DFT results

| compound | space group | case | functional | remark | highest zone-center phonon frequency [cm⁻¹] | expt. |
|---|---|---|---|---|---|---|
| K2PtI6 | P4/mnc | - | DFT-PBEsol | without LO-TO splitting | 183 | K2PtI6 (P21/c): highest zone-centre phonon 184 cm⁻¹ (295 K, infrared absorption) |
| SnHfS2Se2 | - | 2D sheet | PET-OMat-S (machine-learned potential) | without LO-TO splitting | 306 | - |